Task: estimate the DFT-LDA result for a nanosheet of gallium(II) selenide (parallel bilayer, Se-on-Se stacking).
Answer: IP 5.58 eV

Task: estimate the GGA-PBE result for A15 Nb3Sb.
Answer: cell volume per atom 18.5 Å3/atom
In experiments on it, the volume is 18.19 Å³/atom (diffraction).

Q: What does r²SCAN give for In4AsPSb2 [Pc] (2/2 superlattice)?
A: The average bond length from As to its 4 closest atoms is 2.699 Å and the average bond length from P to its 4 closest atoms is 2.621 Å.

Task: estimate the DFT-LDA result for MoWS3Se [P3m1] (1/1 superlattice).
Answer: harmonic average of the effective mass of holes over crystal directions 0.737 mₑ

Q: What does r²SCAN+rVV10 give for a nanosheet of bismuth(III) telluride (bilayer, one layer rotated by 180°, Te over deeper-lying Te)?
A: The adhesion energy between the two layers is 0.282 J m⁻².

Task: estimate the GGA-PBE result for Fe2CoRhN [P4/mmm] (1/1 superlattice).
Answer: formation energy per atom 0.02 eV per atom

Q: What does MACE-MPA-0 (machine-learned potential) give for FeCoPt [I4mm]?
A: The bulk modulus B0 is 197 GPa.

Task: estimate the BLYP result for MgCdTe2 [P-4m2].
Answer: electron effective mass m* 0.13 mₑ